Simulation summary

cadmium zinc telluride Cd2ZnTe3 (Imm2) by hybrid DFT (HSE06) → theoretical least direct gap 1.64 eV, theoretical band gap with spin-orbit coupling 1.35 eV, density 5.63 g/cm³, energy above competing phases 7 meV/atom
BeZnSi2P4 (I-42m) by hybrid DFT (HSE06) → theoretical least direct gap 1.54 eV, density 2.99 g/cm³, energy above competing phases 32 meV/atom
KSi2N3 (Cmc21) by hybrid DFT (HSE06) → theoretical least direct gap 5.49 eV
Ba2SiTe4 (P21/m) by hybrid DFT (HSE06) → theoretical least direct gap 1.90 eV, theoretical band gap with spin-orbit coupling 1.67 eV
CuAu-I-type Ga2SbAs by hybrid DFT (HSE06) → theoretical least direct gap 0.66 eV, theoretical band gap with spin-orbit coupling 0.46 eV [expt.: GaAs0.5Sb0.5 (alloy, F-43m): band gap = 0.81 eV]
sodium titanium oxide Na2Ti3O7 (P21/m) by r2SCANh → theoretical least direct gap 4.54 eV, density 3.49 g/cm³, energy above competing phases 7 meV/atom [expt.: optical gap = 3.7 eV (pristine, undoped, UV-vis diffuse reflectance), density = 3.425 g/cm³ (298 K)]
copper cadmium fluoride CuCd2F5 (Cmcm) by r2SCAN0 → theoretical least direct gap 2.75 eV, density 5.20 g/cm³, energy above competing phases 232 meV/atom
Pb4SnS5 (R-3m) by hybrid DFT (HSE06) → theoretical least direct gap 0.59 eV
zinc indium telluride ZnIn2Te4 (I-4) by hybrid DFT (HSE06) → theoretical least direct gap 1.69 eV [expt.: smallest direct gap = 1.87 eV (reflectivity)]
AgIn3As2Se2 (P-4m2) by hybrid DFT (HSE06) → theoretical least direct gap 0.49 eV
SbAsSe3 (P21/c) by hybrid DFT (HSE06) → theoretical least direct gap 1.91 eV
Al9Si2O16(BO3) (Pmn21) by r2SCAN0 → theoretical least direct gap 8.23 eV, density 3.14 g/cm³, energy above competing phases 14 meV/atom
zinc blende ZnO by hybrid DFT (HSE06) → theoretical least direct gap 2.40 eV [expt.: band gap = 3.27 eV (zinc blende)]
AlNb3O9 (Pmc21) by DFT (r2SCAN) → theoretical least direct gap 3.11 eV
calcite-type MnCO3 by hybrid DFT (HSE06) → theoretical least direct gap 5.52 eV
Rb2W2O7 (P21/c) by hybrid DFT (HSE06) → theoretical least direct gap 4.50 eV, theoretical band gap with spin-orbit coupling 3.90 eV
sodium tin bromide Na6SnBr8 (Fm-3m) by hybrid DFT (HSE06) → theoretical least direct gap 4.07 eV, density 3.38 g/cm³, energy above competing phases 4 meV/atom
thallium magnesium tin telluride Tl2MgSnTe4 (I-42m) by hybrid DFT (HSE06) → theoretical least direct gap 0.98 eV, theoretical band gap with spin-orbit coupling 0.79 eV
yttrium molybdenum oxide Y6MoO12 (R-3) by hybrid DFT (HSE06) → theoretical least direct gap 3.69 eV, theoretical band gap with spin-orbit coupling 3.61 eV
rubidium tin oxide Rb2Sn2O3 (R-3m) by hybrid DFT (HSE06) → theoretical least direct gap 1.79 eV, density 4.57 g/cm³, energy above competing phases -57 meV/atom
barium copper oxide Ba2Cu2O3 (C2/m) by r2SCANh → theoretical least direct gap 3.31 eV, theoretical band gap with spin-orbit coupling 3.09 eV, density 5.06 g/cm³, energy above competing phases 22 meV/atom
lanthanum magnesium zinc phosphide LaMg2ZnP3 (P63/mmc) by hybrid DFT (HSE06) → theoretical least direct gap 2.01 eV
Cu2MgSiTeS3 (Cm) by hybrid DFT (HSE06) → theoretical least direct gap 2.23 eV
K2SnP2 (Ibam) by hybrid DFT (HSE06) → theoretical least direct gap 2.31 eV
calcium beryllium arsenide CaBe2As2 (P-3m1) by hybrid DFT (HSE06) → theoretical least direct gap 2.10 eV
copper titanium selenide Cu4TiSe4 (I-42m) by hybrid DFT (HSE06) → theoretical least direct gap 2.47 eV, theoretical band gap with spin-orbit coupling 2.04 eV [expt.: Cu4TiSe4 (cubic, sulvanite-related 2x2x2 superstructure, F-43c): smallest direct gap = 1.31 eV (powder, diffuse reflectance), band gap = 1.15 eV (film, spectroscopic ellipsometry)]
rubidium barium tantalum sulfide RbBaTaS4 (Pnma) by hybrid DFT (HSE06) → theoretical least direct gap 3.39 eV
ZnAlON (Pmc21) by r2SCANh → theoretical least direct gap 3.73 eV, density 4.64 g/cm³, energy above competing phases -10 meV/atom
MgAl2GeN4 (I-42m) by DFT (r2SCAN) → theoretical least direct gap 3.95 eV, theoretical band gap with spin-orbit coupling 3.94 eV
Ga4SnAs2Se (I-42m) by hybrid DFT (HSE06) → theoretical least direct gap 0.95 eV
CuC4N2H4Cl2 (C2/m) by hybrid DFT (HSE06) → theoretical least direct gap 3.36 eV
bismuth scandium oxide BiScO3 (C2/c) by hybrid DFT (HSE06) → theoretical least direct gap 3.96 eV